PbBaNCl [Pmm2] (P = 1.5 GPa) was studied in MACE-MPA-0 (machine-learned potential), where its volume equals 27.8 Å³ per atom.
LaCu2Ga2 [P4/nmm] was studied in MACE-MPA-0 (machine-learned potential), where its lowest optical phonon at the zone centre (negative if imaginary) equals 50.19 cm⁻¹.
CH₇N₇O₄ [Pc] (+2.4% (001) biaxial strain) was studied in HSE06+D3(BJ), where its calculated band gap equals 3.93 eV.
Within MS1, TiBa₂GeO₆ [P4/mmm] is found to have a calculated band gap of 2.15 eV.
AgInTe2 [P-4m2] was studied in MACE-MPA-0 (machine-learned potential), where its energy relative to the I-42d order equals 6.267 meV/atom.
LuInOSe2 [P4/nmm] was studied in TM, where its calculated smallest direct gap equals 0.856 eV.
Al4SiC4 [P63mc] was studied in SevenNet-l3i5 (machine-learned potential), where its volume equals 11.4 Å³ per atom. When Al4SiC4 (P63mc) is measured, the volume is 11.20 Å³/atom (298 K, diffraction).
Within MACE-MPA-0 (machine-learned potential), Al₁₁Ti₅ [P4mm] (under uniaxial strain of +3.6% in the [110] direction) is found to have an energy relative to the unstrained cell of 11.88 meV/atom and a uniaxial stress, positive in tension of 6.320 GPa.
AuPd₂Te₆ [P3̄1m] (ε_biax = +2.4% in the (0001) plane, all other strains zero) was studied in r2SCAN-L, where its density of states within about 0.2 eV of the Fermi level equals 0.561 states/eV per atom.
GaIn₅N₅As [Cm] (ε_biax = +2% in the (001) plane, all other strains zero) was studied in optPBE-vdW, where its density of states within about 0.4 eV of the Fermi level equals 0.072 states/eV per atom.
Hg₂Ge₂PAs₃ [C2] was studied in DFT (r2SCAN), where its volume equals 24.7 Å³ per atom.
CIn₄Cl₆O [R3m] was studied in rVV10 (remark: doubtful), where its hole mass (harmonic mean over directions) equals 1.150 m_e.
NTe [Cmcm] (initially P21/c) was studied in MACE-MPA-0 (machine-learned potential) (remark: doubtful: it includes the strain energy of another functional's geometry), where its energy relative to the Cmcm structure equals 5.07 meV/atom.
Cu₅La [F4̄3m] was studied in vdW-DF-C09, where its volume equals 14.5 Å³ per atom.
BaCaTaNbO6 [F-43m] was studied in r2SCAN+SOC, where its volume equals 13.3 Å³ per atom.
Within DFT-PBEsol, VCo6Ge [P4/mmm] (-1% biaxial strain in the (001) plane) is found to have a net moment of 0.56 μB per atom.